Co8B3C (space group P422); SevenNet-l3i5 (machine-learned potential); volume: 8.6 A^3/atom
AlHf4N4 (space group I4/m); HISS; volume: 12.1 A^3/atom
ordered ZnSn0.5Ge0.5N2 (space group I-4); PET-OMat-S+D3(BJ) (machine-learned potential); volume: 12.5 A^3/atom
Pt3Sn2Pb (space group R32); r2SCAN; volume: 20.9 A^3/atom
W2NiAl3 (space group R-3m); HSE06; volume: 13.6 A^3/atom
AgRu2 (space group P63/mmc); PBEsol; volume: 14.5 A^3/atom
CsRb2BiF6 (space group R3); r2SCAN; volume: 23.3 A^3/atom
IrPb (space group Cmcm); BEEF-vdW; volume: 22.2 A^3/atom [expt.: IrPb (P63/mmc): volume = 19.21 Å³/atom (diffraction)]